formula & space group & system & method & remark & result & expt. \\
\hline
MoN & I4/mmm & lattice fixed to that of CrN & hybrid DFT (HSE06) & - & calculated energy gap 0.00 eV & unstrained MoN (P63mc): band gap 0 eV (a metal, no gap) \\
Zr$_2$PdAuCu$_2$In$_2$ & P$\bar{4}$m2 & - & DFT (PBEsol) & - & lowest optical-branch frequency at the BZ center (negative for an imaginary mode) 37.81 cm⁻¹; e-ph resistivity at room temperature (I ∥ ab) 20.33 uOhm cm; ρ$_{ph}$(300 K) along c 21.82 uOhm cm; λ$_{ep}$ 0.248; electron mean free path (EMFP) at room temperature 10.55 nm & - \\
Mg2CdZnS4 & Cm & - & BLYP+D3 & - & calculated direct band gap 2.384 eV & - \\
Hg$_6$SeTe$_5$ & Pmm2 & - & DFT (PBEsol) & - & volume 33.5 Å^3/atom & - \\
Li$_2$Al$_2$SSe$_3$ & C2 & - & DFT (r2SCAN) & - & lowest optical-branch frequency at the BZ center (negative for an imaginary mode) 87.63 cm⁻¹; direction-averaged optical dielectric constant 4.436; mean long-wavelength refractive index 2.106 & - \\
In$_2$Al$_2$GaN$_4$As & Imm2 & - & DFT (PBEsol) & - & calculated energy gap 0.00 eV & - \\
MoPt$_2$ & Immm & biaxial ε$_∥$ = -0.8%, (100) plane & HISS & without LO-TO splitting & highest optical phonon frequency at Γ 201 cm⁻¹ & - \\
NaBaAgGeSe$_4$ & I$\bar{4}$ & - & SevenNet-0 (machine-learned potential) & - & elastic stiffness coefficient c$_{44}$ 8.59 GPa; isotropic Poisson ratio (VRH) 0.361; polycrystalline longitudinal sound velocity 2.919 km s⁻¹; polycrystalline transverse sound velocity 1.363 km s⁻¹; Debye temperature from elastic constants 149.4 K & - \\
Hf$_2$NbNi$_6$Ga$_3$ & Immm & - & DFT-LDA & - & average DOS within approximately ±0.4 eV of the Fermi level 0.664 states/eV per atom & - \\
NbPd$_2$Sn & Fm$\bar{3}$m & - & TPSS & - & formation energy -0.34 eV atom⁻¹ & - \\
MgZnCd2Se4 & Cm & - & DFT (PBEsol) & - & formation energy -0.74 eV atom⁻¹ & - \\
ZrTa$_2$Rh$_9$ & P$\bar{3}$m1 & - & DFT (r2SCAN) & without LO-TO splitting & highest optical phonon frequency at Γ 253 cm⁻¹ & - \\
Mg$_2$Zn$_3$O$_5$ & I4/mmm & biaxial ε$_∥$ = +1%, (001) plane & rigid-ion Morse (force field) & - & volume 9.4 Å^3/atom & - \\
TiNbGaAl & Pmmm & - & DFT (r2SCAN) & - & average DOS within approximately ±0.2 eV of the Fermi level 0.518 states/eV per atom; average electron speed at the Fermi level 5.117 10⁵ m/s & - \\
In$_6$GaP$_4$As$_3$ & R3m & - & HISS & - & calculated energy gap 1.09 eV & - \\
NaCuS & F-43m & - & PBEsol+D3(BJ) & - & harmonic mean of the directional hole effective masses 0.301 m₀ & - \\
LuScV2O8 & I-4m2 & - & TASK & - & conduction-band effective mass 1.20 m₀ & - \\
Sr$_2$SeTe & R3m & - & DFT (r2SCAN) & - & D$_{calc}$ 4.593 g/cm3; mean distance to the closest neighbouring atom 3.210 Å; lattice parameter along the a axis 4.506 Å; unit-cell edge length c 23.55 Å; closest interatomic contact involving strontium 3.157 Å & - \\
CdLaZnIn₂ & I4̄m2 & - & hybrid DFT (HSE06) & - & calculated energy gap 0.00 eV & - \\
Sn$_3$CuO$_4$ & Amm2 & - & LAK & doubtful: it includes the strain energy of another functional's geometry & formation energy -1.23 eV atom⁻¹ & - \\
ZnHgS$_2$ & P3m1 & - & Stillinger-Weber (force field) & - & bulk modulus K 85 GPa & - \\
Hf$_2$TaNbC$_4$ & Pmm2 & - & DFT (PBEsol) & - & D$_{calc}$ 12.20 g/cm3; mean distance to the closest neighbouring atom 2.240 Å; lattice parameter along the a axis 3.190 Å; b 4.528 Å; unit-cell edge length c 6.395 Å; avg. NN distance at the Hf site (6 neighbors) 2.277 Å & - \\
Rh$_2$Cu$_3$ & I4/mmm & - & r²SCAN+D3(BJ)-ATM & - & average DOS within approximately ±0.2 eV of the Fermi level 0.856 states/eV per atom; spin polarisation in the vicinity of the Fermi level -45.81 %; maximum local spin moment 0.764 μB & - \\
coloradoite (HgTe) & - & under an applied pressure of 2 GPa & SCAN & - & volume 32.6 Å^3/atom & HgTe (F-43m) at ambient pressure: volume 33.85 Å³/atom (diffraction) \\